Computed values

1. C1 Ge7 (P3m1): PET-OMat-S (machine-learned potential) (remark: without LO-TO splitting) top optical phonon 575 cm-1
2. rutile tin(IV) oxide, +1.2% shear, axes [001] and [100]: DFT (LDA) (remark: without LO-TO splitting) top optical phonon 749 cm-1; vs experimental value: unstrained SnO2 (rutile, P42/mnm): highest zone-centre phonon 776 cm⁻¹ (single crystal, B2g, Raman)
3. anatase-type zirconium(IV) oxide: MACE-MPA-0 (machine-learned potential) (remark: without LO-TO splitting) top optical phonon 541 cm-1; vs experimental value: ZrO2 (monoclinic, P21/c): highest zone-centre phonon 753 cm⁻¹ (powder, Raman spectroscopy)
4. Cs2 Ge2 Pt1 (P$\bar{3}$m1): DFT-PBEsol (remark: without LO-TO splitting) top optical phonon 395 cm-1
5. Hg1 S2 Zn1 (P3m1), [11$\bar{2}$0] axis strained uniaxially by -3%: DFT-PBEsol (remark: without LO-TO splitting) top optical phonon 329 cm-1
6. B2 MgAu, (111) in-plane biaxial strain of -3%: DFT-PBE (remark: without LO-TO splitting) top optical phonon 225 cm-1
7. cubic perovskite BaMoO3 (Pm-3m), +2% biaxial strain in the (110) plane: MACE-MPA-0 (machine-learned potential) (remark: without LO-TO splitting) top optical phonon 430 cm-1
8. zincblende gallium(III) antimonide: DFT-PBEsol (remark: without LO-TO splitting) top optical phonon 219 cm-1; vs experimental value: highest zone-centre phonon 226 cm⁻¹ (by Raman scattering, on a bulk sample)
9. InSb, sheet: PET-MAD-S 1.6 (machine-learned potential) (remark: without LO-TO splitting) top optical phonon 163 cm-1
10. Br3 Cl1 Na4 (Pm$\bar{3}$m): PET-MAD-S 1.6 (machine-learned potential) (remark: without LO-TO splitting) top optical phonon 174 cm-1
11. As2 Ca1 Pd2 (I4/mmm), -4.5% biaxial strain parallel to (001), zero out-of-plane strain: PET-OMat-S (machine-learned potential) (remark: without LO-TO splitting) top optical phonon 281 cm-1
12. alpha-Ta2C (P-3m1), -1.5% biaxial strain in the (0001) plane: DFT (LDA) (remark: without LO-TO splitting) top optical phonon 700 cm-1
13. Ga3 In2 P5 (R3m): PET-OMat-S (machine-learned potential) (remark: without LO-TO splitting) top optical phonon 367 cm-1
14. In1 Li1 S1 (C2/m): MACE-MPA-0 (machine-learned potential) (remark: without LO-TO splitting) top optical phonon 573 cm-1
15. Al3GaN4 (Pm-3m), +0.75% biaxial strain in the (001) plane: DFT-PBEsol (remark: without LO-TO splitting) top optical phonon 683 cm-1
16. Mo1 S2 Se2 W1 (P$\bar{6}$m2), (0001) in-plane biaxial strain of +1.2%: rev-vdW-DF2 (remark: without LO-TO splitting) top optical phonon 445 cm-1
17. CdZn7O8 (Amm2): MACE-MPA-0 (machine-learned potential) (remark: without LO-TO splitting) top optical phonon 521 cm-1
18. PdMg (P4/mmm): DFT-r2SCAN (remark: without LO-TO splitting) top optical phonon 253 cm-1
19. Bi1 Li1 O6 Zr2 (P4/mmm): DFT-PBE (remark: without LO-TO splitting) top optical phonon 752 cm-1
20. Au1 Cs1 Se1 (Cmcm), (001) in-plane biaxial strain of +2.25%: DFT-r2SCAN (remark: without LO-TO splitting) top optical phonon 229 cm-1
21. MnRu2Si (Fm-3m), on the lattice of MnCo2Si: DFT-PBEsol (remark: without LO-TO splitting) top optical phonon 417 cm-1
22. dibismuth tritelluride (R$\bar{3}$m), +2.4% biaxial strain parallel to (0001), zero out-of-plane strain: PBE+D3(BJ) (remark: without LO-TO splitting) top optical phonon 133 cm-1; vs experimental value: unstrained Bi2Te3 (R-3m): highest zone-centre phonon 137.6 cm⁻¹ (4 K, Raman scattering)
23. Cd2 Sb2 Sr1 (P$\bar{3}$m1): DFT (LDA) (remark: without LO-TO splitting) top optical phonon 155 cm-1
24. Cd1 Pb1 Se1 Te1 (R3m): PET-OMat-S (machine-learned potential) (remark: without LO-TO splitting) top optical phonon 126 cm-1
25. Ge3 O9 Ti2 Zr1 (P4/mmm): SevenNet-0 (machine-learned potential) (remark: without LO-TO splitting) top optical phonon 798 cm-1
26. As2 C1 Ca2 Sc2 (P$\bar{6}$m2), [0001] axis strained uniaxially by +2.4%: DFT-PBE (remark: without LO-TO splitting) top optical phonon 371 cm-1
27. Ga1 In2 P3 (Imm2), [010] axis strained uniaxially by +0.8%: PET-OMAD-S (machine-learned potential) (remark: without LO-TO splitting) top optical phonon 352 cm-1
28. Ga1 Na1 Se2 (P$\bar{6}$m2), keeping the InGaSe$_{2}$ lattice: PBE+D3(BJ) (remark: without LO-TO splitting) top optical phonon 273 cm-1
29. Ge1 S4 Sb1 Y1 (I$\bar{4}$m2): PET-OMAD-S (machine-learned potential) (remark: without LO-TO splitting) top optical phonon 267 cm-1
30. Mg2 O6 Si1 Zr1 (R3): MACE-MPA-0 (machine-learned potential) (remark: without LO-TO splitting) top optical phonon 684 cm-1
31. lithium metaarsenite (P4mm): MACE-MPA-0+D3(BJ) (machine-learned potential) (remark: doubtful: it relaxed to a cell whose proportions differ from the given one's by over 8%; without LO-TO splitting) top optical phonon 592 cm-1
32. Al1 Ga1 Sb2 (P3m1), (11$\bar{2}$0) in-plane biaxial strain of -4.5%: PET-OMat-S (machine-learned potential) (remark: without LO-TO splitting) top optical phonon 332 cm-1